Computed values

Task: estimate the DFT-PBE result for ilmenite-type LiAsO3.
Answer: hole mass (harmonic mean over directions) 2.967 m_e

Q: What does WC give for the Ni-Pd-Sn compound Ni3Pd3Sn2 (Pm, #6)?
A: The density of states within about 0.2 eV of the Fermi level is 0.533 states/eV per atom.

Q: What does DFT-PBEsol give for CrN (chromium nitride) (I4/mmm, #139) (remark: doubtful)?
A: The density of states within about 0.4 eV of the Fermi level is 0.635 states/eV per atom.

Q: What does DFT-PBEsol give for Mo4SSe4Te3 (P3m1) (remark: doubtful: it includes the strain energy of another functional's geometry)?
A: The formation energy is -0.56 eV per atom.

Q: What does DFT-PBEsol give for Ge3P4 (P63/m, #176)?
A: The volume is 23.0 Å³ per atom.

Q: What does DFT-PBEsol give for Ru2PtPdSi4 (ruthenium platinum palladium silicide) (Pm, #6)?
A: The theoretical band gap is 0.00 eV.

Task: estimate the DFT-PBE result for the Ca-Er-Fe-Ga compound Ca2ErFe2Ga7 (R-3m, #166).
Answer: volume 18.4 Å³ per atom

Q: What does PET-OMat-S (machine-learned potential) give for Co3NiGe2Si2 (Pm, #6)?
A: The lowest optical phonon at the zone centre (negative if imaginary) is 126.3 cm⁻¹.

Task: estimate the PET-OMat-S (machine-learned potential) result for Be2BVO6 (R3, #146).
Answer: shear modulus (Hill average) 38.04 GPa, Young's modulus (Hill average) 92.46 GPa, elastic constant C11 237.7 GPa, elastic constant C12 55.99 GPa, elastic constant C13 6.98 GPa and elastic constant C33 42.34 GPa

Task: estimate the PBE+D3(BJ) result for ZnSnO2 (zinc tin oxide) (P4mm, #99).
Answer: theoretical band gap 1.46 eV

Q: What does LDA (VWN) give for Hf3Nb2N5 (hafnium niobium nitride) (R-3m, #166)?
A: The density of states within about 0.2 eV of the Fermi level is 0.347 states/eV per atom.

Task: estimate the DFT-PBE result for ordered Hf0.5Zr0.5O2 (I41md, #109).
Answer: volume 12.7 Å³ per atom

Q: What does DFT-PBE give for CrTaO4 (chromium tantalum oxide) (Cmmm, #65)?
A: The bulk modulus is 213 GPa.
Measurements on CrTaO4 (alloy, P42/mnm) find a bulk modulus of 181 GPa.

Q: What does DFT-PBEsol give for ordered Mg0.4Zn0.6O (Imm2, #44) ((001) in-plane biaxial strain of -1.5%)?
A: The energy relative to the unstrained cell is 1.784 meV/atom and the mean in-plane stress, positive in tension is -1.561 GPa.

Q: What does EAM (force field) give for Fe2CoPt2Cu3 (Pmm2)?
A: The lowest optical phonon at the zone centre (negative if imaginary) is 92.92 cm⁻¹.

Q: What does DFT-PBEsol give for Cs2CoSe2 (cesium cobalt selenide) (Ibam, #72) (biaxially strained by +1.6% in the (100) plane, cell otherwise fixed) (remark: not the ground state)?
A: The mean distance to the nearest neighbour is 2.875 Å, the shortest distance from Co to its first shell of neighbours is 2.411 Å and the longest distance from Co to its first shell of neighbours is 2.411 Å.

Task: estimate the PET-OMAD-S (machine-learned potential) result for Si-III ((001) in-plane biaxial strain of -1%).
Answer: lowest optical phonon at the zone centre (negative if imaginary) 43.19 cm⁻¹

Task: estimate the DFT-PBEsol result for a sheet of AgGaSSe (remark: doubtful).
Answer: work function 5.63 eV

Task: estimate the AM05 result for SrRuO3 (I4/mcm).
Answer: magnetic moment 0.31 μB per atom
In experiments on SrRuO3 (orthorhombic distorted perovskite (GdFeO3 type), Pnma), the saturation moment per atom is 0.28 μB (high-field magnetization).

Task: estimate the vdW-DF2 result for Mg2AsI (R3m, #160).
Answer: theoretical smallest direct gap 0.589 eV

Task: estimate the rev-vdW-DF2 result for Pb2BiTaO6 (lead bismuth tantalum oxide) (Pmm2, #25).
Answer: volume 17.0 Å³ per atom

Q: What does DFT-PBE give for InAlO3 (indium aluminum oxide) (R3, #146)?
A: The hole mass (harmonic mean over directions) is 2.109 m_e.

Q: What does DFT-PBEsol give for γ′-AlNi3?
A: The density of states within about 0.2 eV of the Fermi level is 0.904 states/eV per atom, the spin polarisation near the Fermi level is -39.08 %, the largest spin moment on one atom is 0.239 μB, the Drude plasma energy (mean over directions) is 4.392 eV and the resistivity times mean free path, ρλ (mean over directions) is 9.495 10⁻¹⁶ Ω m².
When it is measured, the ordered moment is 0.075 μB (cubic Cu3Au type (L1_2), for Ni, magnetisation).

Q: What does DFT-PBEsol give for ScPb2NbO6 (scandium lead niobium oxide) (Amm2, #38) (remark: doubtful)?
A: The electron effective mass is 0.92 electron masses.